First-principles data

Rb2PdSSe (Cmc21)
functional: PBEsol
Debye temperature derived from elastic moduli: 165.9 K

tetragonal Mg2ScZn (#139)
functional: optB88-vdW
D(E) averaged from about 0.4 eV below to about 0.4 eV above EF: 0.536 states/eV per atom

tetragonal SrPtAs (#109), (100) surface plane, 12.8 Å film
functional: r2SCAN
average nearest-neighbor distance: 2.686 Å
slab thickness between the outermost nuclei: 11.70 Å
closest atom–atom distance: 2.400 Å

tetragonal ordered ZnS0.875Se0.125 (#115), substitutional Hg on the Zn site (Hg(Zn)) (site 3 of 4), 12.5% Hg
functional: HSE06
a-axis length: 3.896 Å
unit-cell edge length c: 22.17 Å
average distance from the dopant site to its 4 nearest neighbors: 2.540 Å
volumetric strain based on volume per atom: 3.392 %

hexagonal YTlSeTe (#187), neutral Se vacancy defect (Vac(Se)), 32-atom cell
functional: DD-RSH-CAM
computed energy gap between occupied and unoccupied states: 0.776 eV

W2S2SeTe (Cm)
functional: r²SCAN+D3(BJ)
E_form: -0.6 eV per atom

trigonal Ti3Ta2NbRu6 (#164), neutral Ta on the Ru site (Ta(Ru)) (next to 4 Ta and 4 Ti), 36-atom cell
functional: HSE06
D(E) averaged from about 0.4 eV below to about 0.4 eV above EF: 0.427 states/eV per atom

tetragonal Ti3Al (#139), (100) surface plane, 5.9 Å film
functional: PBEsol
vacuum work function: 3.9 eV

CrMn2Ni (P4/mmm), (110) surface, 4.1 Å film
functional: r2SCAN
remark: doubtful: it includes the strain energy of another functional's geometry
surface energy per unit area: 1.8 J/m2

Mg2Cd5Se2Te5 (Cm), neutral Se vacancy (next to 1 Cd and 3 Mg), 42-atom cell, from the pure elements
functional: PET-MAD-S 1.6 (machine-learned potential)
E_f: 4.0 eV

V3Al (Fm-3m)
functional: r2SCAN
a-axis length: 6.029 Å
measured: a = 6.144 Å (D03 (pseudo-Heusler), synchrotron x-ray diffraction)

Pd2GeSi (P4mm), (110) surface, 9.6 Å film
functional: r²SCAN+rVV10
computed bandgap: 0.0 eV

ramsdellite TiO2 (#62), substitutional Pb on the Ti site (Pb(Ti)), 1 in 8
functional: HSE06
computed largest Eg near the Fermi energy: 3.639 eV
computed energy gap between occupied and unoccupied states: 3.639 eV
measured: undoped TiO2 (phase not stated): band gap 3.0 eV (bulk)

Ca2RhF8 (C2/m)
functional: r²SCAN+D3(BJ)
cell volume per atom: 13 Å³ per atom

monoclinic Hf2SnSe5Te (#8), neutral native Sn interstitial (Sn(i)), 27-atom cell
functional: HSE06+D3(BJ)
computed energy gap between occupied and unoccupied states: 0.000 eV

tetragonal Rh8Pt (#139), (110) surface plane, 11.4 Å film
functional: PBEsol
vacuum work function: 5.3 eV